DFT results

Compound; Space group; System; Method; Remark; Result; observed
Th2AsN2; I4/mmm; at 2 GPa; r2SCAN meta-GGA; -; "lattice constant a 3.973 Å; cell parameter along the c axis 13.01 Å; density 9.168 g/cm³; mean nearest-neighbour distance 2.550 Å"; -
O1-NiO2; P-3m1; -; PBE+D3(BJ); -; volume per atom 10 Å³/atom; -
PbHgS₂; P3m1; -; PET-OMat-S (machine-learned potential); -; volume per atom 31 Å³/atom; -
MgCu2Se2; P-4m2; +0.5% uniaxial strain along [100]; rSCAN; doubtful: the gap is so narrow that the bands may be crossed or inverted; computed band gap Eg 0.1 eV; -
Zr₂PtNiSi₄; Pm; -; DFT (PBE); -; volume per atom 16 Å³/atom; -
WC-type MoP; -; (0001)-plane biaxial strain: +3.6%; r2SCAN meta-GGA; -; volume per atom 15 Å³/atom; unstrained MoP (P-6m2): volume 14.35 Å³/atom (diffraction)
EuAgSi₂; I4₁/amd; -; PBE+U; -; net magnetization 0.0 μB per atom; -
In2PSb; P3m1; on the lattice of In2PAs; DFT (PBE); without LO-TO splitting; highest phonon wavenumber at q = 0 (without LO–TO splitting) 321 cm⁻¹; -